Computed values

When MoGe [P213] is calculated with DFT (r2SCAN), the mean atomic volume is 15.3 Å3/atom. When Sc2O2ClBr [P4mm] is calculated with hybrid DFT (HSE06), the mean atomic volume is 18.6 Å3/atom. We ran hybrid DFT (HSE06) on Ga4As3Sb [R3m] and found that its mean atomic volume is 24.4 Å3/atom. We ran OFR2 on CrB-type niobium monoboride [Cmcm] (-0.8% isotropic strain within the (001) plane) and found that its mean atomic volume is 11.2 Å3/atom. As measured, unstrained NbB (Cmcm) has a volume of 11.39 Å³/atom (diffraction). When LaNi3Cu2 [P6/mmm] (-1.2% isotropic strain within the (0001) plane) is calculated with HISS, the mean atomic volume is 14.3 Å3/atom. When B3P2Sb [Imm2] is calculated with DFT (PBEsol), the mean atomic volume is 13.4 Å3/atom. When BaBiAsB2O7 [R3] is calculated with DFT (PBEsol), the mean atomic volume is 13.4 Å3/atom. We ran DFT (r2SCAN) on BaSr3H4N4 [Imm2] and found that its mean atomic volume is 15.8 Å3/atom. When Ge3Sn6C [R3m] (P = 1.5 GPa) is calculated with PET-OMAD-S (machine-learned potential), the mean atomic volume is 26.3 Å3/atom. We ran r²SCAN+rVV10 on SnGeO3 [R-3] and found that its mean atomic volume is 14.6 Å3/atom. We ran PET-OMAD-S (machine-learned potential) on yttrium(III) selenide [Fddd] and found that its mean atomic volume is 27.8 Å3/atom. When LaYGa2Ge2 [P-3m1] is calculated with DFT (PBEsol) (remark: doubtful: the cell's symmetry or starting geometry may have kept it from a lower structure), the mean atomic volume is 21.2 Å3/atom. When GeSi5 [P3m1] is calculated with PET-MAD-S 1.6 (machine-learned potential), the mean atomic volume is 20.6 Å3/atom. When scheelite-type barium tungstate (-2% isotropic strain within the (001) plane) is calculated with optB88-vdW, the mean atomic volume is 16.5 Å3/atom. We ran SevenNet-l3i5 (machine-learned potential) on SnSe2O6 [P21/c] (+2.4% biaxial strain in the (100) plane) and found that its mean atomic volume is 16.4 Å3/atom. When ZnNiGaAl [P4mm] is calculated with DFT-LDA, the mean atomic volume is 13.0 Å3/atom.